With Boltzmann equation in r2SCAN+rVV10, we obtain for α-MnTe (P63/mmc) a proportion of κ<sub>L</sub> due to wave-like phonon tunnelling at room temperature (Boltzmann equation, r2SCAN) of 7.73 % and a mean fractional phonon linewidth at room temperature from r²SCAN Boltzmann transport calculations of 4.08 %. With r2SCAN+U, we obtain for Ag<sub>2</sub>Co<sub>3</sub>CuO<sub>6</sub> (No. 164) a ΔH<sub>f</sub> of -0.98 eV per atom. With r²SCAN, we obtain for Al<sub>2</sub>Cr<sub>3</sub>Ge<sub>4</sub> (No. 139) a calculated density of 5.56 g/cm³, a formation energy with respect to competing phases of 252 meV atom⁻¹, an E<sub>coh</sub> per atom of 3.54 eV per atom and a DOS at E<sub>F</sub> of 0.34 per eV per atom. With r2SCAN+U, we obtain for BaCo<sub>3</sub>Ge<sub>3</sub>O<sub>12</sub>Pb<sub>2</sub> (No. 173) a ΔH<sub>f</sub> of -1.78 eV per atom. Calculations on the (0001) surface of ZrBr2 (R-3m) with r2SCAN+rVV10 yield an E<sub>vac</sub> − E<sub>VBM</sub> of 3.85 eV. With Boltzmann equation in r2SCAN+rVV10, we obtain for Cd<sub>3</sub>MgSb<sub>4</sub> (No. 7) (temperature: 300) a Tr(κ<sub>L</sub>)/3 at room temperature from DFT (r2SCAN) and the Boltzmann transport equation of 1.21 W m⁻¹ K⁻¹, a minimum principal component of κ<sub>ph</sub>(300 K) from the BTE at the r²SCAN level of 1.12 W m⁻¹ K⁻¹, a ratio of maximum to minimum directional lattice thermal conductivity at room temperature from the Boltzmann transport equation with the r2SCAN functional of 1.21, a mean fractional phonon linewidth at room temperature from r²SCAN Boltzmann transport calculations of 4.05 % and a proportion of κ<sub>L</sub> due to wave-like phonon tunnelling at room temperature (Boltzmann equation, r2SCAN) of 10.46 %. Calculations on Cd<sub>2</sub>NbO<sub>6</sub>Ti (No. 148) (pH: 7) with a Pourbaix diagram (r2SCAN, with tabulated energies of ions and oxides) yield an aqueous decomposition free energy ΔG<sub>pbx</sub> at 1.23 V and pH 7 of 0.17 eV per atom, an atomic fraction lost to dissolution or gas evolution at pH 7 and 1.23 V (excluding O and H) of 38 % and a volume of oxygen-bearing solid decomposition products relative to the original volume at 1.23 V and pH 7 of 0.6. With HSE06+D3, we obtain for As<sub>2</sub>BaCdZn (No. 129) a computed E<sub>gap</sub> of 0.06 eV. Calculations on potassium cuprate(III) (No. 63) (temperature: 300) with Boltzmann equation in PET-MAD, on a structure that the potential relaxed and DFT didn't yield a proportion of lattice thermal conductivity due to interband phonon tunnelling at room temperature (Boltzmann transport, machine-learned interatomic potential) of 7.00 %, a MLIP-BTE ratio of four-phonon to total scattering for heat-conducting modes at room temperature of 21.0 %, a phonon mean-free-path at a normalised accumulated thermal conductivity of 0.5 at room temperature (Peierls–Boltzmann equation, ML interatomic potential) of 5.3 nm, a κ<sub>lat</sub> (a axis, 300 K, MLIP-BTE) of 1.07 W m⁻¹ K⁻¹, a bb component of the lattice thermal conductivity tensor at room temperature (BTE with MLIP force constants) of 1.75 W m⁻¹ K⁻¹ and a lattice thermal conductivity along the c axis at room temperature (BTE, MLIP) of 9.31 W m⁻¹ K⁻¹. Calculations on LiAlC (F-43m) with G0W0 from r2SCAN yield a computed minimum direct band gap (G0W0+SOC) of 4.59 eV and a smallest vertical gap minus band gap by single-shot GW including spin-orbit effects of 2.72 eV. Calculations on YScTe3Se (P-1) (temperature: 600, bands: hse06, carriers: electrons, doping: 19) with perturbation theory (r2SCAN) yield an optical dielectric constant (AMSET input) of 13.0. Calculations on gallium(II) telluride (No. 164) with HSE06 yield a computed direct band gap of 1.13 eV. In the lab, GaTe (P63/mmc) shows a smallest direct gap of 1.45 eV (film, optical transmission).